Simulation summary

| Formula | Symmetry | System | measured | Method | Remark | Result |
|---|---|---|---|---|---|---|
| HfTiMnCo | P4mm | - | - | PET-OMat-S (machine-learned potential) | without LO-TO splitting | highest zone-center phonon frequency 297 cm-1 |
| ilmenite-type MgSiO$_{3}$ | - | +0.75% [1$\bar{1}$00] uniaxial strain | unstrained MgSiO3 (ilmenite, R-3): a = 4.722, c = 13.56 Å (hexagonal setting, powder X-ray diffraction), density = 3.8 g/cm³ (298 K) | r2SCAN meta-GGA | - | lattice constant a 4.754 Å; lattice constant c 13.55 Å; density 3.790 g/cm³; mean distance to the nearest neighbour 1.811 Å; shortest distance from Mg to its first shell of neighbours 1.992 Å; longest distance from Mg to its first shell of neighbours 2.183 Å |
| NbRhCoZn | I-4m2 | at 20 GPa | - | r2SCAN meta-GGA | without LO-TO splitting | highest zone-center phonon frequency 269 cm-1 |
| MgZn$_{3}$Se$_{3}$Te | Pmm2 | - | - | PET-OMAD-S (machine-learned potential) | - | volume 24.7 Å³/atom |
| Sn$_{4}$S$_{6}$SeTe | R3m | - | - | PET-OMat-S (machine-learned potential) | - | shear modulus (Hill average) 23.02 GPa; Young's modulus (Hill average) 56.75 GPa; elastic constant C11 67.53 GPa; elastic constant C12 17.19 GPa; elastic constant C13 17.53 GPa; elastic constant C33 80.03 GPa |
| Nb2RuMo4 | R3m | - | - | SevenNet-l3i5 (machine-learned potential) | - | elastic constant C44 45.71 GPa; Poisson's ratio (Hill average) 0.391; longitudinal speed of sound in a polycrystal 5.499 km/s; transverse speed of sound in a polycrystal 2.325 km/s; elastic Debye temperature 309.5 K |
| Ga$_{5}$AlN$_{2}$P$_{4}$ | P3m1 | -1.6% isotropic strain within the (11$\bar{2}$0) plane | - | GGA-PBEsol | without LO-TO splitting | highest zone-center phonon frequency 636 cm-1 |
| CaFeS$_{2}$O$_{8}$ | C2/m | - | - | LAK | doubtful: it includes the strain energy of another functional's geometry | formation energy -2.03 eV/atom |
| LiHIBr | Cm | - | - | GGA-PBEsol | - | mean electronic relative permittivity 3.440; long-wavelength refractive index (mean over directions) 1.855 |
| Y$_{3}$Sc$_{2}$GaN$_{6}$ | P3m1 | - | - | PET-OMat-S (machine-learned potential) | - | elastic constant C44 76.74 GPa; Poisson's ratio (Hill average) 0.309; longitudinal speed of sound in a polycrystal 6.961 km/s; transverse speed of sound in a polycrystal 3.662 km/s; elastic Debye temperature 521.0 K |
| CuLaO$_{2}$ | R$\bar{3}$m | - | - | r2SCAN+D3(BJ) | - | hole mass (harmonic mean over directions) 1.395 m_e |
| Hf$_{2}$N$_{2}$Se | P$\bar{3}$m1 | - | - | GGA-PBEsol | - | lowest optical phonon at the zone centre (negative if imaginary) 117.2 cm⁻¹; mean electronic relative permittivity 9.833; long-wavelength refractive index (mean over directions) 3.136; birefringence (extraordinary less ordinary index) 0.101 |
| V$_{5}$Pd | Cmmm | -2.25% [001] uniaxial strain | - | MEAM (force field) | doubtful: it relaxed to a cell whose proportions differ from the given one's by over 8% | energy relative to the unstrained cell 1.356 meV/atom; uniaxial stress, positive in tension -1.518 GPa |
| ZrCuSn | P6$_{3}$mc | - | - | optPBE-vdW | - | density of states within about 0.2 eV of the Fermi level 0.392 states/eV per atom |
| LiPr$_{2}$Se$_{3}$H | Immm | - | - | MACE-MPA-0 (machine-learned potential) | without LO-TO splitting | highest zone-center phonon frequency 761 cm-1 |
| Ti$_{6}$InBi | P$\bar{6}$m2 | - | - | MACE-MPA-0 (machine-learned potential) | - | lowest optical phonon at the zone centre (negative if imaginary) 65.27 cm⁻¹ |